Simulation summary

We ran MACE-MPA-0 (machine-learned potential) on Sc₂In₂AlN₅ in R-3m, No. 166 (R-3m configuration, 25% heteroatomic pairs) and found that its average volume per atom is 11.5 Å^3/atom. When NbPt₂Se₄Te₂ in Cm, No. 8 (under uniaxial strain of -1% in the [010] direction) is calculated with r²SCAN+rVV10, the average volume per atom is 23.8 Å^3/atom. When infinite-layer SrCuO2 in P4/mmm is calculated with PBEsol, the average volume per atom is 12.9 Å^3/atom. We ran PBEsol on Pr₃Sn in Pm-3m, No. 221 and found that its average volume per atom is 25.8 Å^3/atom. We ran r2SCAN on CuAgGa₄As₂Te₄ in C222, No. 21 (at 2 gigapascals) and found that its average volume per atom is 25.9 Å^3/atom. We ran HSE06 on Ca2CdO3 in Immm and found that its average volume per atom is 13.6 Å^3/atom. When Ba₄MgO₅ in I4/m, No. 87 is calculated with SCAN+rVV10, the average volume per atom is 18.4 Å^3/atom. When Ba₃ZnAs₂O in P4/mmm, No. 123 is calculated with optB88-vdW, the average volume per atom is 33.0 Å^3/atom. When SrTiAs2O8 in C2/c is calculated with PBEsol, the average volume per atom is 14.0 Å^3/atom. When Cu₄Ga in I-42m, No. 121 is calculated with r2SCAN, the average volume per atom is 13.7 Å^3/atom. When HgZn₄S₃Se₂ in Imm2, No. 44 (biaxial ε∥ = -2.4%, (100) plane) is calculated with Stillinger-Weber (force field), the average volume per atom is 21.5 Å^3/atom. When GaAlSe₂ in I4/mcm, No. 140 (biaxial ε∥ = +1.5%, (001) plane) is calculated with SCAN+rVV10, the average volume per atom is 23.9 Å^3/atom. When Si (silicon) in Pm-3m, No. 221 (biaxial ε∥ = +2.25%, (001) plane) is calculated with GFN1-xTB (tight binding), the average volume per atom is 18.0 Å^3/atom. Experimentally, unstrained Si (Fd-3m) has a volume of 20.02 Å³/atom (diffraction). When FeCo₂Ni in P4/mmm, No. 123 is calculated with MACE-MPA-0 (machine-learned potential), the average volume per atom is 11.3 Å^3/atom. We ran r2SCAN on CaAgAs₂ in P4/nmm, No. 129 (remark: doubtful: it relaxed to a cell whose proportions differ from the given one's by over 8%) and found that its average volume per atom is 21.7 Å^3/atom. We ran rev-vdW-DF2 on Mg2Ga2Te2Se3 in P-3m1 and found that its average volume per atom is 26.0 Å^3/atom.